First-principles data

A neutral Ga-site vacancy (site 3 of 4) in ordered GaSe$_{0.75}$S$_{0.25}$ [R3m] (32-atom simulation cell, with respect to the elemental phases) was studied in PBE+D3(BJ), where its formation energy equals 2.80 eV.
A 2D sheet of Sn$_{2}$Pt$_{2}$S$_{7}$Se [Cm] (2-layer stack) was studied in HSE06@PBE, where its calculated E$_{g}$ equals 2.09 eV.
A neutral Te-site vacancy in ZnHgSeTe [Pmm2] (biaxially strained by +0.5% in the (100) plane (tetragonal {100}), cell of 32 atoms, relative to the elemental phases) was studied in GGA-PBE, where its formation energy equals 1.25 eV.
A neutral Cu interstitial in Si (silicon) [P$\bar{3}$m1] (36-atom host supercell) was studied in GGA-PBE, where its calculated energy gap between occupied and unoccupied states equals 0.000 eV.
The (10$\bar{1}$0) facet of AuFeTe$_{2}$ [P$\bar{3}$m1] (7.2 Å thick film) was studied in GGA-PBEsol (remark: doubtful), where its γ$_{surf}$ equals 0.59 J m⁻².
The (0001) facet of alpha-gallium oxide (4.5 Å thick film) was studied in HSE06@PBE, where its E$_{vac}$ − E$_{VBM}$ equals 7.47 eV.
Within r²SCAN, a neutral H interstitial in M'-type yttrium tantalate (24-atom host supercell) is found to have a total magnetization of the cell of 1 μ_B and a highest spin moment of any atom of 0.215 μ_B.
beta-Sn [I41/amd] was studied in GGA-PBE, where its lattice constant a equals 5.932 Å and its length of lattice vector c equals 3.227 Å. In experiments on it, a = 5.83 Å (body-centred tetragonal, 298 K).
NaBaP [P$\bar{6}$2m] was studied in r²SCAN+D3(BJ)-ATM, where its calculated min. direct gap equals 1.236 eV.
The (110) facet of WMo$_{2}$ [I4/mmm] (8.9 Å thick film) was studied in r²SCAN, where its workfunction equals 4.73 eV.
Within PBE+U, Mn2TeSe [R-3m] is found to have a highest spin moment of any atom of 4.433 μ_B.
Within SevenNet-0+D3(BJ) (machine-learned potential), Au incorporated on the Mg sublattice in ordered Mg$_{0.5}$Zn$_{0.5}$O [P$\bar{4}$m2] ((001)-oriented, in-plane biaxial strain of +2%, 1 of 8 sites doped) is found to have a ΔE$_{sub}$ of 6.38 eV.
A 2D sheet of HAlO$_{2}$ was studied in r²SCAN+D3(BJ)-ATM, where its E$_{vac}$ − E$_{VBM}$ equals 5.95 eV.
Within PET-OMat-S (machine-learned potential), CsCl-type cobalt aluminide is found to have a v$_{L}$ (polycrystal) of 7.117 km/s, a shear sound speed (polycrystalline) of 4.067 km/s and a Debye characteristic temperature from elastic data of 594.5 K. In the lab, it shows a Debye temperature of 630 K (calorimetric, adiabatic low-temperature calorimetry).
Within GGA-PBEsol, monoclinic HfO2 [P21/c] is found to have an average distance d$_{avg}$ from Hf to the 7 nearest atoms of 2.131 Å.
A 2D sheet of AlB$_{3}$P$_{4}$ was studied in GGA-PBEsol (remark: doubtful: the cell and its end members may not have kept one structure), where its mixing enthalpy ΔH$_{mix}$ with respect to BP and AlP in the same 2D structure equals 196.1 meV/atom.